Al3P2As in P-3m1, +2% biaxial strain in the (0001) plane by r²SCAN => density of states within about 0.2 eV of the Fermi energy 0.299 states/eV per atom, E(ε) − E(0) 8.301 meV atom⁻¹, mean in-plane stress (negative in compression) 3.788 GPa
Pt3Pd2Ni3Si4 in Pm, +1.5% uniaxial strain along [001], other dimensions held by r²SCAN => density of states within about 0.4 eV of the Fermi energy 0.204 states/eV per atom
YScO3 in R-3c by GGA-PBEsol => density 4.910 g/cm3, mean nearest-neighbour distance 2.094 Å, unit-cell parameter a 5.618 Å, c-axis lattice parameter 13.50 Å, average of the 3 shortest interatomic distances from the Y site 2.173 Å [experiment: YScO3 (perovskite, Pnma): density = 4.931 g/cm³ (from unit-cell volume)]
CGe3Si3Sn in Cm, No. 8, under uniaxial strain of +2.4% in the [001] direction by r2SCAN+rVV10 => cell volume per atom 19.9 Å³ per atom
BaCaCr2O6 in P4/mmm, No. 123, AFM stacking of FM (001) layers by GGA-PBE (remark: doubtful: it includes the strain energy of another functional's geometry) => total energy with respect to the ferromagnetically initialized calculation -76.40 meV per Cr atom
GeSiO4 in P321, at 9 GPa by SCAN => cell volume per atom 14.3 Å³ per atom
Hf2NbO8Zr in Amm2, No. 38 by rev-vdW-DF2 (remark: doubtful: the average over energy may be far from the value at the Fermi level itself, and can even change the other way) => density of states within about 0.4 eV of the Fermi energy 0.304 states/eV per atom
AsGa6N3P2 in P3m1, No. 156 by r²SCAN => formation enthalpy -0.28 eV atom⁻¹
BrClN2Zr2 in Pmm2, No. 25, (001) plane strained biaxially by +0.8% by PBE+D3(BJ) => unit-cell parameter a 3.594 Å, lattice constant b 4.149 Å, c-axis lattice parameter 8.307 Å, density 4.368 g/cm3, mean nearest-neighbour distance 2.330 Å, distance from nitrogen to the closest atom in its first coordination shell 2.151 Å
Sn3Si in P-4m2, +0.8% uniaxial strain along [110] by PET-OMAD-S (machine-learned potential) => cell volume per atom 30.7 Å³ per atom
In2Mg5 in C2/m, No. 12, (100) plane strained biaxially by +3% by PET-MAD-S 1.6 (machine-learned potential) => cell volume per atom 23.7 Å³ per atom
chalcopyrite copper gallium ditelluride, (001) plane strained biaxially by +0.8% by PET-OMAD-S (machine-learned potential) => E(ε) − E(0) 0.657 meV atom⁻¹, mean in-plane stress (negative in compression) 0.485 GPa
N3NbTa2 in R32, No. 155 by LDA (remark: without LO-TO splitting) => highest-frequency Γ mode without LO–TO splitting 592 1/cm
RhCoAl2 in P4/mmm by r²SCAN => unit-cell parameter a 2.920 Å, c-axis lattice parameter 5.772 Å, density 7.279 g/cm3, mean nearest-neighbour distance 2.497 Å
zinc-blende copper monobromide by MACE-MPA-0 (machine-learned potential) => cell volume per atom 23.7 Å³ per atom [experiment: volume = 23.09 Å³/atom (diffraction)]
MgZn2-type Fe2Sc by GGA-PBEsol => magnetization M 0.81 μB/atom [experiment: net moment = 0.773 μB/atom (at 4 K, from magnetisation isotherms, on a powder)]
C6HfSi5 in P3m1, No. 156 by r²SCAN => me* 0.91 m_0
Ti4Si3Ge in P2/m, at 5 GPa by LDA => cell volume per atom 13.7 Å³ per atom
AuPdTa2 in Pmmm, No. 47 by MACE-MPA-0 (machine-learned potential) => formation enthalpy -0.17 eV atom⁻¹
Mn2NiAuSb2 in R3m, at 6 GPa by GGA-PBEsol => cell volume per atom 17.9 Å³ per atom
LaLu2O6Sc in P3m1, No. 156 by HSEsol => computed energy band gap 5.15 eV
Pb2ZrRuO6 in Fm-3m by SevenNet-0 (machine-learned potential) => cell volume per atom 13.7 Å³ per atom
Cr3MnNbTa in R3m, No. 160 by GGA-PBE => formation enthalpy -0.10 eV atom⁻¹
gadolinium orthoaluminate in P3m1, No. 156 by r2SCAN+rVV10 => highest spin moment of any atom 6.745 Bohr magnetons [experiment: GdAlO3 (Pnma): ordered moment = 6.1 μB (for Gd, below 0.83 of the Néel temperature, neutron diffraction)]
boron subarsenide (B6As) by r²SCAN => cell volume per atom 9.2 Å³ per atom
AlCr6Ga in Pm-3, No. 200 by AM05 => density of states within about 0.2 eV of the Fermi energy 0.649 states/eV per atom
GaBNP in P3m1, at 2 GPa by r2SCAN+rVV10 => density of states within about 0.2 eV of the Fermi energy 0.136 states/eV per atom
S2Se2TaW in P3m1, No. 156 by r2SCAN+rVV10 => density of states within about 0.4 eV of the Fermi energy 0.319 states/eV per atom
Sb2SrZr in R-3m, No. 166, at the lattice parameters of SrZrBi2 by GGA-PBE => density of states within about 0.2 eV of the Fermi energy 0.240 states/eV per atom, average electron speed at the Fermi level 5.238 10⁵ m/s
ditantalum carbide in P-31m, No. 162 by GGA-PBE => density of states within about 0.2 eV of the Fermi energy 0.367 states/eV per atom
IMnSbSe2 in C2/m, No. 12, AFM stacking of FM (001) layers by r²SCAN (remark: doubtful: it includes the strain energy of another functional's geometry) => ΔE vs. FM start -17.97 meV per Mn atom
HgSe2Sn in Cm, No. 8, (001) plane strained biaxially by -0.5% by PBE+D3(BJ) => unit-cell parameter a 11.68 Å, lattice constant b 4.097 Å, c-axis lattice parameter 4.685 Å, density 7.523 g/cm3, mean nearest-neighbour distance 2.660 Å, distance from tin to the closest atom in its first coordination shell 2.621 Å